Ir2CoPdSi2 in P3m1, -3% biaxial strain in the (0001) plane by optB88-vdW -> density of states within about 0.4 eV of the Fermi level 0.648 states/eV per atom, spin polarisation near the Fermi level -29.55 %, largest spin moment on one atom 1.263 μB
Sc<sub>2</sub>CdCs<sub>4</sub>Cl<sub>12</sub> in R-3m by DD-r²SCANH -> theoretical band gap 6.73 eV
Ni<sub>5</sub>Co<sub>7</sub> in Pmm2, +3% axial strain in the [001] direction by rev-vdW-DF2 -> magnetic moment 1.18 μB per atom
PdCoLa<sub>4</sub>N<sub>4</sub> in Cmmm by SevenNet-0 (machine-learned potential) -> bulk modulus 102 GPa
Al<sub>2</sub>CuInO<sub>4</sub> in P-6m2, -0.75% axial strain in the [11-20] direction by LDA (remark: doubtful: the result may owe much to the strain of another method's geometry) -> theoretical band gap 0.00 eV
C<sub>3</sub>H<sub>3</sub>BrN<sub>2</sub>O<sub>3</sub> in P2<sub>1</sub>/m by SCAN+rVV10 -> hole mass (harmonic mean over directions) 2.928 m_e
Ir<sub>7</sub>CoMn<sub>4</sub> in C2 by PBEsol (remark: not the ground state; doubtful) -> mean distance from the Mn site to its 12 nearest neighbours 2.618 Å
PtHfS<sub>3</sub>Te in P3m1 by BEEF-vdW -> hole mass (harmonic mean over directions) 4.458 m_e
ordered HgTe<sub>0.5</sub>S<sub>0.5</sub> in P1, +2.4% axial strain in the [100] direction by PBEsol -> lattice constant a 4.501 Å, lattice constant b 7.440 Å, lattice constant c 10.53 Å, density 8.586 g/cm³, mean distance to the nearest neighbour 2.538 Å, shortest distance from Hg to its first shell of neighbours 2.415 Å
hexagonal Y<sub>2</sub>O<sub>3</sub> in P-3m1 by r2SCAN -> volume 13.5 Å³ per atom; vs experiment: Y2O3 (Ia-3): volume = 14.87 Å³/atom (diffraction)
PbAl<sub>4</sub>Co<sub>5</sub> in P4/mmm by r2SCAN (remark: doubtful) -> density of states within about 0.2 eV of the Fermi level 0.386 states/eV per atom, spin polarisation near the Fermi level -16.74 %, largest spin moment on one atom 0.955 μB
InCdLiSe<sub>3</sub> in Cm by HSE06 -> theoretical band gap 2.01 eV
Ni<sub>2</sub>FeSe<sub>4</sub> in C2/m, up-up-down spin configuration by r2SCAN -> theoretical band gap 0.00 eV; vs experiment: Ni2FeSe4 (C2/m): band gap = 0 eV (metallic, no gap)
In<sub>9</sub>AgNi<sub>5</sub> in P31m by MACE-MPA-0 (machine-learned potential) -> formation energy -0.12 eV per atom
CoCu<sub>2</sub>SiSe<sub>4</sub> in Pmn2<sub>1</sub> by PBEsol+DMFT (remark: not the ground state) -> largest lasting moment of a d shell in the paramagnet 2.784 μB, largest instantaneous moment of a d shell 2.838 μB
AcCsSe<sub>2</sub> in P6<sub>3</sub>/mmc by r2SCAN -> electron effective mass 0.55 electron masses